Calculated properties

We ran WC on LiPd2Sn in Fm-3m and found that its electronic density of states near the Fermi level (within about 0.2 eV) is 0.396 states/eV per atom and its average electron speed at the Fermi level is 8.659 10⁵ m/s.
When Fe2SSe in P21/m is calculated with DFT (PBEsol), the net spin moment is 0.00 μB/atom.
We ran DFT (PBE) on tetragonal La$_{2}$ScTiO$_{6}$ in P4/mmm and found that its electronic density of states near the Fermi level (within about 0.2 eV) is 0.498 states/eV per atom, its spin polarisation near the Fermi level is 13.73 % and its largest atomic spin magnetic moment is 0.199 μB.
We ran MACE-MPA-0 (machine-learned potential) on rhombohedral Ga$_{3}$ScO$_{6}$ in R3 and found that its isotropic shear modulus μ (Hill approximation) is 74.68 GPa, its VRH-averaged elastic modulus E is 197.0 GPa, its c$_{11}$ is 317.4 GPa, its c$_{12}$ is 155.6 GPa, its c$_{13}$ is 108.8 GPa and its c$_{33}$ is 265.7 GPa.
When monoclinic GaAsP$_{2}$Se$_{6}$ in P2$_{1}$ (under biaxial strain of +1% in the (100) plane) is calculated with PBE0@PBE, the calculated E$_{g}$^dir is 1.700 eV.
When a freestanding sheet of In$_{2}$Te$_{3}$ (using the Sb$_{2}$Te$_{3}$ cell parameters) is calculated with DFT (PBE) (remark: without LO-TO splitting), the highest Γ-point phonon frequency is 146 cm-1.
We ran DFT (PBE) on tetragonal TaP in I4$_{1}$md (-4.5% uniaxial deformation along [100]) and found that its frequency of the lowest Γ-point optical mode (negative values denote imaginary frequencies) is 138.8 cm-1.
When trigonal BaSrMg$_{4}$Bi$_{4}$ in P-3m1 (+2.4% uniaxial deformation along [1-100]) is calculated with DFT (PBE), the average strain perpendicular to the loading direction is -0.570 %.
When SrIr2 in Fd-3m is calculated with PET-OMAD-S (machine-learned potential) (remark: without LO-TO splitting), the highest Γ-point phonon frequency is 192 cm-1.
We ran HSE06@PBE on AlGa3O6 in R3 (+2% biaxial strain in the (0001) plane) and found that its calculated E$_{g}$^dir is 4.338 eV. Experimentally, Al0.5Ga1.5O3 (alloy, monoclinic beta, C2/m) has a band gap of 5.15 eV (film, XPS energy loss onset).
We ran DFT-LDA on delafossite PdCoO$_{2}$ and found that its unit-cell edge length a is 2.787 angstrom, its length of lattice vector c is 17.49 angstrom, its crystal density is 8.356 g/cm³, its mean nearest-neighbour (NN) spacing is 1.893 angstrom, its shortest Co–neighbor distance in the first coordination shell is 1.868 angstrom and its maximum first-shell Co–neighbour separation r$_{max}$ is 1.868 angstrom. Experimentally, PdCoO2 (R-3m) has a = 2.831, c = 17.746 Å (delafossite 3R, hexagonal setting, powder X-ray diffraction).
When Ba2Ti2Fe2As4O in I4/mmm is calculated with DFT (PBE) (remark: doubtful), the electronic density of states near the Fermi level (within about 0.4 eV) is 0.684 states/eV per atom.